DFT results

When CrSrF$_{6}$ (space group Fm$\bar{3}$m) is calculated with r2SCAN meta-GGA (remark: doubtful: the run may have ended in a false, metastable or unconverged electronic or spin state), the DOS within ~0.2 eV of E$_{F}$ is 0.980 states/eV per atom and the spin polarization near the Fermi level is 100 %.
When Al$_{5}$Ag$_{2}$Ti (space group I4/mmm) is calculated with WC, the DOS within ~0.2 eV of E$_{F}$ is 0.258 states/eV per atom.
We ran AM05 on Al$_{3}$Mn$_{4}$Ta (space group P4/mmm) and found that its DOS within ~0.2 eV of E$_{F}$ is 0.957 states/eV per atom, its spin polarization near the Fermi level is -55.47 % and its maximum local spin moment is 2.291 μ_B.
When InAu$_{8}$ (space group I4/mmm) (using the Pd$_{8}$In cell parameters) is calculated with DFT-LDA (remark: doubtful), the DOS within ~0.2 eV of E$_{F}$ is 0.302 states/eV per atom.
When Au$_{2}$MnLi (space group Fm$\bar{3}$m) is calculated with TM, the DOS within ~0.2 eV of E$_{F}$ is 0.442 states/eV per atom, the avg. Fermi velocity v$_{F}$ is 7.897 10⁵ m/s, the spin polarization near the Fermi level is -31.85 % and the maximum local spin moment is 3.916 μ_B.
When Ir$_{2}$ZnGe (space group Fm$\bar{3}$m) is calculated with HSE12, the DOS within ~0.2 eV of E$_{F}$ is 0.123 states/eV per atom.
We ran r2SCAN meta-GGA on HgIrSe$_{4}$ (space group P2/m) (using the IrHgS$_{4}$ cell parameters) and found that its DOS within ~0.2 eV of E$_{F}$ is 0.406 states/eV per atom.
When Sn$_{2}$IrNiSr (space group P4/nmm) is calculated with GGA-PBEsol, the DOS within ~0.2 eV of E$_{F}$ is 0.615 states/eV per atom.
When LaMnGe (space group P4/nmm) (-1% uniaxial strain along [001]) is calculated with r²SCAN+SOC, the DOS within ~0.2 eV of E$_{F}$ is 0.882 states/eV per atom, the maximum local spin moment is 3.513 μ_B and the magnitude of the largest atomic orbital magnetic moment is 0.003 μ_B. As measured, unstrained LaMnGe (P4/nmm) has an ordered moment of 2.41 μB (for Mn, 280 K, neutron powder diffraction).
When U2PdC2 (space group I4/mmm) is calculated with MGGAC, the DOS within ~0.2 eV of E$_{F}$ is 1.607 states/eV per atom, the spin polarization near the Fermi level is 79.72 % and the maximum local spin moment is 1.560 μ_B.
We ran vdW-DF2 on CuAgSe$_{6}$ (space group C2/m) and found that its DOS within ~0.2 eV of E$_{F}$ is 0.357 states/eV per atom.
We ran optB88-vdW on Ti2Mo2CN (space group Imm2) and found that its DOS within ~0.2 eV of E$_{F}$ is 0.898 states/eV per atom.
When Ir$_{4}$ScMg (space group F$\bar{4}$3m) is calculated with r2SCAN meta-GGA, the DOS within ~0.2 eV of E$_{F}$ is 0.848 states/eV per atom.
We ran WC on ordered TiSi$_{0.75}$Ge$_{0.25}$ (space group P2/m) (uniaxial strain ∥ [100]: +4.5%) and found that its DOS within ~0.2 eV of E$_{F}$ is 0.593 states/eV per atom and its stress along the uniaxial loading direction (positive for tension) is 4.559 GPa.
We ran GGA-PBEsol on URhGa<sub>5</sub> (space group P4/mmm, No. 123) (ε_[100] = +0.8%, uniaxial) and found that its DOS within ~0.2 eV of E$_{F}$ is 0.628 states/eV per atom, its strain energy per atom is 0.703 meV atom⁻¹ and its stress along the uniaxial loading direction (positive for tension) is 1.585 GPa.
We ran DFT-LDA on Pt$_{2}$CoW (space group P4/mmm) (remark: not the ground state) and found that its DOS within ~0.2 eV of E$_{F}$ is 1.473 states/eV per atom, its avg. Fermi velocity v$_{F}$ is 2.457 10⁵ m/s and its maximum local spin moment is 0.000 μ_B.
We ran GGA-PBEsol on Ir$_{2}$SrSi$_{2}$ (space group I4/mmm) (uniaxial strain ∥ [100]: -3%) and found that its DOS within ~0.2 eV of E$_{F}$ is 0.294 states/eV per atom, its strain energy per atom is 11.61 meV atom⁻¹ and its stress along the uniaxial loading direction (positive for tension) is -6.925 GPa.
We ran optB86b-vdW on Cu$_{4}$AgTa (space group F$\bar{4}$3m) (using the TaRhCu$_{4}$ cell parameters) and found that its DOS within ~0.2 eV of E$_{F}$ is 0.265 states/eV per atom.
When Co$_{2}$PtGe$_{4}$ (space group R$\bar{3}$m) is calculated with r2SCAN meta-GGA, the DOS within ~0.2 eV of E$_{F}$ is 0.461 states/eV per atom.
We ran WC on 1T-palladium diselenide (+2% axial strain along [1$\bar{1}$00] at fixed cross-section) and found that its DOS within ~0.2 eV of E$_{F}$ is 0.421 states/eV per atom, its avg. Fermi velocity v$_{F}$ is 5.659 10⁵ m/s, its strain energy per atom is 3.533 meV atom⁻¹ and its stress along the uniaxial loading direction (positive for tension) is 2.680 GPa.
When Y2Au3Si (space group Pmm2) is calculated with GGA-PBEsol, the DOS within ~0.2 eV of E$_{F}$ is 0.459 states/eV per atom.
We ran rMS-RPBEl on Mo$_{6}$NbTi (space group P4/mmm) (+4.5% shear deformation between [110] and [001]) and found that its DOS within ~0.2 eV of E$_{F}$ is 0.594 states/eV per atom.
When InTe$_{2}$ (space group P$\bar{3}$m1) (under biaxial strain of +1% in the (10$\bar{1}$0) plane, other dimensions fixed) is calculated with DFT-LDA, the DOS within ~0.2 eV of E$_{F}$ is 0.545 states/eV per atom, the avg. Fermi velocity v$_{F}$ is 8.013 10⁵ m/s, the strain energy per atom is 2.255 meV atom⁻¹ and the avg. in-plane stress (+ = tension) is 1.206 GPa.
When FeWV$_{6}$ (space group Amm2) is calculated with HISS, the DOS within ~0.2 eV of E$_{F}$ is 0.638 states/eV per atom.
When RhCo3Ni2 (space group Amm2) (-1.2% biaxial strain in the (001) plane) is calculated with GGA-PBEsol, the DOS within ~0.2 eV of E$_{F}$ is 0.927 states/eV per atom, the spin polarization near the Fermi level is -54.57 %, the maximum local spin moment is 1.772 μ_B, the strain energy per atom is 4.434 meV atom⁻¹ and the avg. in-plane stress (+ = tension) is -5.250 GPa.
We ran v2-sregTM on InZn$_{2}$Y$_{2}$ (space group P4/mbm) (remark: doubtful) and found that its DOS within ~0.2 eV of E$_{F}$ is 0.830 states/eV per atom.
We ran HSE06 hybrid DFT on AlIrLu (space group P$\bar{6}$2m) and found that its DOS within ~0.2 eV of E$_{F}$ is 0.455 states/eV per atom.
When Eu2O3 (space group P-3m1) (on the lattice of Lu2O3) is calculated with GGA-PBEsol, the DOS within ~0.2 eV of E$_{F}$ is 1.552 states/eV per atom, the spin polarization near the Fermi level is 100 % and the maximum local spin moment is 6.012 μ_B.
We ran rev-vdW-DF2 on Cu$_{5}$Ag (space group P$\bar{3}$m1) and found that its DOS within ~0.2 eV of E$_{F}$ is 0.292 states/eV per atom.
We ran mBEEF on LaMg$_{2}$As$_{2}$ (space group P$\bar{3}$m1) and found that its DOS within ~0.2 eV of E$_{F}$ is 0.383 states/eV per atom.
We ran HSE06 hybrid DFT on FeCo3Pt (space group P21/m) (-1.5% biaxial strain in the (001) plane) and found that its DOS within ~0.2 eV of E$_{F}$ is 0.301 states/eV per atom, its spin polarization near the Fermi level is -40.89 % and its maximum local spin moment is 3.348 μ_B.
When AlGa$_{2}$Fe$_{5}$ (space group I4/mmm) (moments aligned ferromagnetically) is calculated with GGA-PBEsol, the DOS within ~0.2 eV of E$_{F}$ is 1.151 states/eV per atom, the spin polarization near the Fermi level is -49.60 % and the maximum local spin moment is 2.404 μ_B.